monoclinic Y2NiAg (space group P21/m, No. 11) was studied in r²SCAN, where its states at the Fermi level equals 0.63 per eV per atom.
triclinic Ba2Cu2FeF12 (space group P-1, No. 2) was studied in r²SCAN+U shifted to the HSE06 gap, where its refractive index at 589 nm (at 54° from b) equals 1.51, its refractive index at 589 nm (at 36° from c) equals 1.74 and its refractive index at 589 nm (at 17° from a) equals 1.77.
Within r²SCAN, monoclinic Ca4Au5Zn2 (space group P2/m, No. 10) is found to have an interband ε2 (3 eV) of 5.3 and an interband ε2 (5 eV) of 4.8.
tetragonal Cs3(AsF6)F (space group P4/mbm, No. 127) was studied in HSE06, where its calculated least direct gap equals 1.91 eV.
trigonal Ba2NiZn6 (space group P-3m1, No. 164) was studied in r²SCAN, where its unscreened plasma energy of free electrons equals 4.03 eV, its least unscreened plasma energy over polarisations equals 3.58 eV, its lowest plasmon equals 10.09 eV, its plasmonic quality −ε1/ε2 at 633 nm equals 0.53, its sunlight absorbed by an opaque piece equals 36 % and its daylight through a 10 nm film equals 35 %.
Within r²SCAN shifted to the HSE06 gap, Ba9Ta2(N3)N9 (space group P-1) is found to have a refractive index at 589 nm (at 33° from b) of 2.51, a refractive index at 589 nm (at 19° from a) of 2.63 and a refractive index at 589 nm (at 18° from c) of 2.74.
Within r²SCAN+rVV10, hexagonal CsSnSb (space group P63mc, No. 186) is found to have a shear modulus of 14.1 GPa, a Young's modulus of 35.5 GPa, a Poisson ratio of 0.26, a density of 5.08 g/cm³, a hydrostatic bulk modulus of 24.7 GPa and a universal anisotropy index of 0.13.
hexagonal CaCu3Zn2 (space group P6/mmm, No. 191) was studied in r²SCAN, where its permittivity at 633 nm (ε1) equals -15 and its permittivity at 633 nm (ε2) equals 6.2.
Within r²SCAN, orthorhombic LaGaSnGe (space group Pmmm, No. 47) is found to have a mean Bader charge (La) of 1.33 e, a mean Bader charge (Ga) of -0.30 e, a mean Bader charge (Sn) of -0.34 e and a mean Bader charge (Ge) of -0.70 e.
orthorhombic La3Ru3Ga (space group Cmcm, No. 63) was studied in r²SCAN, where its reflectance (450 nm) equals 57 %, its reflectance (550 nm) equals 58 %, its reflectance (633 nm) equals 57 % and its reflectance (650 nm) equals 57 %.
Within HSE06, tetragonal Fr2GaF5 (space group P4/mmm, No. 123) is found to have a calculated band gap of 7.22 eV.
orthorhombic IrZn5 (space group Cmmm, No. 65) was studied in r²SCAN, where its colour CIELAB (L*) equals 79, its colour CIELAB (a*) equals 1, its colour CIELAB (b*) equals 3 and its colour CIELAB (C*) equals 4.
triclinic BaPt6Si4 (space group P1, No. 1) was studied in r²SCAN, where its colour CIELAB (L*) equals 75, its colour CIELAB (a*) equals 2, its colour CIELAB (b*) equals 3 and its colour CIELAB (C*) equals 4.
monoclinic La2Ag2Al3 (space group C2/m, No. 12) was studied in r²SCAN, where its plasma frequency equals 3.30 eV, its rms Fermi velocity equals 4.18 ×10⁵ m/s, its resistivity times mean free path equals 19.8 ×10⁻¹⁶ Ω m², its lowest plasma frequency equals 2.98 eV, its highest plasma frequency equals 3.74 eV and its resistivity times mean free path along best axis equals 16.1 ×10⁻¹⁶ Ω m².
triclinic Li3MnV4O12 (space group P1, No. 1) was studied in r²SCAN+U, where its volume equals 12.3 Å³ per atom.
trigonal NaTlOsF6 (space group P312, No. 149) was studied in r²SCAN, where its other spins edge below the valence band top equals 0.61 eV and its other spins edge above the conduction band bottom equals 1.81 eV.
monoclinic HgHfGeO5 (space group C2/c, No. 15) was studied in r²SCAN + SOC, where its r2SCAN gap with the coupling equals 2.40 eV.
Within r²SCAN+rVV10 shifted to the HSE06 gap, hexagonal Ba7Br2Cl12 (space group P-6, No. 174) is found to have a refractive index at 589 nm (across c) of 1.81 and a refractive index at 589 nm (along c) of 1.80.
Within r²SCAN, monoclinic Ag2PdCr2S6 (space group C2/m, No. 12) is found to have an elastic constant (C11) of 110 GPa, an elastic constant (C12) of 30.5 GPa, an elastic constant (C13) of 39.4 GPa, an elastic constant (C22) of 103 GPa, an elastic constant (C23) of 27.8 GPa and an elastic constant (C33) of 148 GPa.
Within r²SCAN+rVV10 shifted to the HSE06 gap, orthorhombic Cs2NaGdP2 (space group Ibam, No. 72) is found to have a refractive index at 589 nm (along a) of 2.65, a refractive index at 589 nm (along b) of 2.70 and a refractive index at 589 nm (along c) of 3.07.
trigonal Ti2Fe4Ga3 (space group P-3m1, No. 164) was studied in r²SCAN, where its elastic constant (C11) equals 238 GPa, its elastic constant (C12) equals 79.0 GPa, its elastic constant (C13) equals 46.5 GPa, its elastic constant (C33) equals 296 GPa, its elastic constant (C44) equals 38.1 GPa and its elastic constant (C14) equals 27.9 GPa.
orthorhombic ZrGaGe (space group Cmcm, No. 63) was studied in r²SCAN, where its quadrupole coupling size (Ga) equals 12.3 MHz, its highest NQR line (Ga) equals 6.28 MHz, its field gradient Vzz (Ge) equals 15.7 ×10²¹ V/m², its field gradient's asymmetry (Ge) equals 0.39, its quadrupole coupling size (Ge) equals 74.2 MHz and its highest NQR line (Ge) equals 12.2 MHz.
Within r²SCAN, CsPaTeO6 (space group Imma) is found to have a field gradient Vzz (Cs) of 1.99 ×10²¹ V/m², a field gradient's asymmetry (Cs) of 0.05, a quadrupole coupling size (Cs) of 0.165 MHz, a highest NQR line (Cs) of 0.035 MHz, a field gradient Vzz (Pa) of 28.9 ×10²¹ V/m² and a field gradient's asymmetry (Pa) of 0.90.
cubic Hf2FeRh (space group Fm-3m, No. 225) was studied in r²SCAN, where its interband ε2 (3 eV) equals 11 and its interband ε2 (5 eV) equals 11.
rhombohedral elemental antimony (space group R-3m, No. 166) was studied in r²SCAN+rVV10, where its permittivity at 633 nm (ε1) equals -8.1 and its permittivity at 633 nm (ε2) equals 47.
Ti9Zn2Al (space group P4/mmm) was studied in r²SCAN, where its plasma frequency equals 2.62 eV, its rms Fermi velocity equals 2.09 ×10⁵ m/s, its resistivity times mean free path equals 16.3 ×10⁻¹⁶ Ω m², its lowest plasma frequency equals 2.56 eV, its highest plasma frequency equals 2.73 eV and its resistivity times mean free path along best axis equals 16.1 ×10⁻¹⁶ Ω m².
Within r²SCAN, trigonal Na3AlV2O8 (space group P-3m1, No. 164) is found to have an electron density of states mass of 16 m_e, an effective density of conduction states at 300 K of 1.7e+21 per cm³, a distance to the next conduction band of 0.00 eV, a hole mass of 2.6 m_e, a hole density of states mass of 6.1 m_e and an effective density of valence states at 300 K of 3.8e+20 per cm³.
monoclinic Sr4Pd2Ag3 (space group C2/m, No. 12) was studied in r²SCAN, where its reflectance (450 nm) equals 40 %, its reflectance (550 nm) equals 56 %, its reflectance (633 nm) equals 63 % and its reflectance (650 nm) equals 64 %.
tetragonal potassium tetrafluorocuprate(II) (space group I4/mmm, No. 139) was studied in r²SCAN, where its site moments (Cu) equals 0.77 μB.
Experiment gives Ni3ZnB2 (C2/m) a volume of 9.49 Å³/atom (293 K, diffraction). Within r²SCAN, monoclinic Ni3ZnB2 (space group C2/m, No. 12) is found to have a volume of 9.2 Å³ per atom.
tetragonal La2ScZrO (space group P4/mmm, No. 123) was studied in r²SCAN, where its electrons per atom (filled shells, Zr 4d) equals 2.9, its band centre from the Fermi level (filled shells, Zr 4d) equals -1.03 eV, its electrons per atom (filled shells, O 2p) equals 4.8 and its band centre from the Fermi level (filled shells, O 2p) equals -5.50 eV.
trigonal Cs3Ag2MnCl8 (space group P-3m1, No. 164) was studied in r²SCAN+U+rVV10, where its field gradient Vzz (Ag) equals -11.2 ×10²¹ V/m², its field gradient's asymmetry (Ag) equals 0.00, its field gradient Vzz (Mn) equals -0.61 ×10²¹ V/m², its field gradient's asymmetry (Mn) equals 0.00, its quadrupole coupling size (Mn) equals 4.89 MHz and its highest NQR line (Mn) equals 1.47 MHz.